Computed values

With MS2, we obtain for delta-Y2S3 in P21/m a calculated E_g^dir of 1.84 eV. Experimentally, it has a band gap of 2.58 eV (monoclinic).
Calculations on rhombohedral perovskite CsGeI3 (structure from r2SCAN with the rVV10 vdW correction) with HSE06 with spin-orbit coupling yield a calculated E_g^dir of 0.97 eV. Measurements on it find a band gap of 1.6 eV.
With r2SCAN0, we obtain for hexagonal Na3Sb in P63/mmc (on the r2SCAN+rVV10 structure) a calculated E_g^dir of 1.92 eV. In the lab, Na3Sb (P63/mmc) shows a band gap of 1.1 eV (hexagonal, n-type photocathode).
Calculations on c-Zr3N4 in I-43d (on the r2SCAN structure) with CAM-B3LYP yield a calculated E_g^dir of 4.39 eV. Experimentally, it has a band gap of 1.6 eV (cubic Th3P4 type, direct; spectroscopy combined with theory, soft X-ray spectroscopy).
With r2SCANh, we obtain for scheelite-type CaMoO4 in I41/a, No. 88 a calculated E_g^dir of 4.73 eV. As measured, CaMoO4 (I41/a) has a band gap of 3.87 eV (powder, optical band gap).
With G₀W₀@PBE, we obtain for trigonal Te in P3121, No. 152 (structure from r2SCAN with the rVV10 vdW correction) a calculated E_g^dir of 0.43 eV. Measurements on it find a band gap of 0.33 eV (hexagonal).
Calculations on Ba6BiB3S12 in P21/c, No. 14 with PBE0 yield a calculated E_g^dir of 4.21 eV.
Calculations on Ca3Al2Si3O12 garnet with HSE06+D3 yield a calculated E_g^dir of 7.26 eV.